{"formula": "Ge2STe", "sg": "R3m, #160", "case": "-0.75% biaxial strain in the (0001) plane", "xc": "MACE-MPA-0 (machine-learned potential)", "remark": "doubtful: it relaxed to a cell whose proportions differ from the given one's by over 8%; without LO-TO splitting", "highest optical phonon frequency at Γ [cm^-1]": 215}
{"formula": "BiBaSe2F", "sg": "P4/nmm, #129", "case": "+0.5% uniaxial strain along [110]", "xc": "r2SCAN meta-GGA", "CBM effective mass [m_e]": 0.16}
{"formula": "Ni2CoMn", "sg": "C2/m, #12", "xc": "rVV10", "remark": "doubtful: it includes the strain energy of another functional's geometry", "heat of formation [eV per atom]": 0.06}
{"formula": "MgLaIrGe2", "sg": "I-4m2", "case": "+2.4% uniaxial strain along [001]", "xc": "PET-MAD-S 1.6 (machine-learned potential)", "cell volume per atom [Å³ per atom]": 19.7}
{"formula": "NiMoNb2Ti2", "sg": "P4mm, #99", "case": "-3% biaxial strain in the (110) plane", "xc": "r2SCAN meta-GGA", "lattice constant a [Å]": 3.164, "cell parameter along the c axis [Å]": 9.292, "density [g/cc]": 7.806, "avg. NN distance r_NN [Å]": 2.618, "shortest Nb–neighbor distance in the first coordination shell [Å]": 2.595, "longest Nb–neighbour distance in the first coordination sphere [Å]": 3.249}
{"formula": "Mn7Ge", "sg": "Fm-3m", "xc": "PET-OMat-S (machine-learned potential)", "cell volume per atom [Å³ per atom]": 12.0}
{"formula": "AgPdRhZr", "sg": "Pmmm, #47", "xc": "WC", "near-Fermi-level density of states (DOS, window half-width ≈ 0.2 eV) [states/eV per atom]": 0.209, "average electron speed at the Fermi level [10⁵ m/s]": 3.984}
{"formula": "TaLaPb2O6", "sg": "R-3, #148", "xc": "SOGGA", "calculated smallest direct gap [eV]": 2.708}
{"formula": "Li2NaCs2Br5", "sg": "C2/m, #12", "xc": "PET-OMat-S (machine-learned potential)", "cell volume per atom [Å³ per atom]": 34.0}
{"formula": "WV4", "sg": "R-3m, #166", "case": "at 1.5 GPa", "xc": "r2SCAN meta-GGA", "relative volume change [%]": -0.686}
{"formula": "BaSnF6", "sg": "Fm-3m", "case": "+1.6% biaxial strain in the (111) plane", "xc": "G0W0+BSE", "lowest direct exciton binding energy [eV]": 3.342, "E_opt (first bright exciton) [eV]": 7.823, "n at 589 nm including e–h interaction": 1.354}
{"formula": "Ag3AsS4", "sg": "Pmn2_1, #31", "xc": "HSE06 hybrid DFT", "cell volume per atom [Å³ per atom]": 23.0, "measured": "volume = 22.33 Å³/atom (diffraction)"}